Task: estimate the r2SCAN+rVV10 result for La4O4ICl3 in P4mm, no. 99.
Answer: mean atomic volume 21.0 Å³/atom

Q: What does DFT-LDA give for Ir2Si in Pnma, no. 62 (compare: mixture)?
A: The LDA equilibrium volume is 13.14 Å³/atom and the LDA formation energy is -0.505 eV atom⁻¹.

Task: estimate the hybrid DFT (HSE06) result for MgBe2N2 in Pnma, no. 62.
Answer: calculated direct band gap 5.32 eV

Q: What does DFT (r2SCAN) give for ThOsGe2 in Immm, no. 71?
A: The density is 11.71 g/cm³, the energy above the lowest-energy combination of other phases is 14 meV/atom, the energy of cohesion is 6.02 eV atom⁻¹ and the total DOS at the Fermi energy is 0.44 per eV per atom.

In the lab, Mo2N (phase not stated) shows a work function of 5.33 eV.
Q: What does r2SCAN+rVV10 give for the (211) face of tetragonal dimolybdenum nitride?
A: The work function φ is 4.18 eV.

Q: What does DFT (r2SCAN) give for BaYSnS in Cmcm?
A: The mean atomic volume is 29.9 Å³/atom.

Task: estimate the r2SCAN+rVV10 result for Hf2Tl2C in P-3m1.
Answer: density 13.59 g/cm³, energy of cohesion 5.63 eV atom⁻¹ and total DOS at the Fermi energy 0.33 per eV per atom

Q: What does DFT (r2SCAN) give for TaPtSi in Pnma, no. 62?
A: The E_f is -0.76 eV atom⁻¹.

Task: estimate the DFT (r2SCAN) result for Cd3Sc2O6 in C2/m, no. 12.
Answer: E_f -2.34 eV atom⁻¹

Task: estimate the DFT (r2SCAN) result for the (211) face of CsCl-type RhIn in Pm-3m, no. 221.
Answer: surface energy σ 1.41 J/m²

Task: estimate the hybrid DFT (HSE06) result for TlInCl4 in I-42m, no. 121.
Answer: calculated energy band gap 4.20 eV

In the lab, TiH2 (I4/mmm) shows a volume of 7.25 Å³/atom (diffraction).
Q: What does r2SCAN+rVV10 give for tetragonal titanium(II) hydride?
A: The mean atomic volume is 7.0 Å³/atom.

Task: estimate the DFT (PBE) result for the (011) surface of LaThNi2Cu2 in Imm2.
Answer: N adsorption energy (PBE) -1.16 eV

Q: What does r2SCAN+rVV10 give for the (001) face of AlZrTe in P4/nmm, no. 129?
A: The surface energy σ is 0.48 J/m².

In the lab, Mg2Sn (Fm-3m) shows a volume of 25.80 Å³/atom (diffraction).
Q: What does DFT (r2SCAN) give for antifluorite Mg2Sn in Fm-3m?
A: The mean atomic volume is 25.7 Å³/atom.

Q: What does DFT (r2SCAN) give for Cr2TeSe in P4/mmm?
A: The density is 6.01 g/cm³, the energy above the lowest-energy combination of other phases is 92 meV/atom, the energy of cohesion is 3.41 eV atom⁻¹ and the total DOS at the Fermi energy is 0.38 per eV per atom.

Task: estimate the DFT (r2SCAN) result for the (001) face of BaLu2NiO5 in P4/mbm, no. 127 (non-spin-polarized).
Answer: surface energy σ 1.56 J/m²

Q: What does band alignment in G0W0 (on r2SCAN's bands) give for the (0001) face of Pb2TeI2 in P-3m1, no. 164?
A: The ionisation energy of the most stable surface (G₀W₀) is 6.65 eV and the G0W0 electron affinity is 4.43 eV.

Q: What does r2SCAN+rVV10 give for the (310) face of Sr3Ir4Sn4 in I-43m, no. 217?
A: The surface energy σ is 1.35 J/m².

Q: What does DFT (PBE) give for Pt3Be2Pb in P6/mmm?
A: The E_f is -0.40 eV atom⁻¹.

Task: estimate the DFT (r2SCAN) result for sodium yttrium oxide in C2/m, no. 12.
Answer: density 4.40 g/cm³, energy above the lowest-energy combination of other phases -123 meV/atom and energy of cohesion 5.77 eV atom⁻¹

Q: What does DFT (r2SCAN) give for YPt in Pm-3m?
A: The magnetic moment is 0.00 μB/atom.

Task: estimate the DFT (r2SCAN) result for the (102) face of RaPd2P2 in P4/nmm, no. 129.
Answer: surface energy σ 0.64 J/m²

Task: estimate the DFT (r2SCAN) result for MoSe2: monolayer MoSe2 with 3 O and 1 H added, and 1 Se removed, structure 31750a.
Answer: energy relative to the starting structure -0.41 eV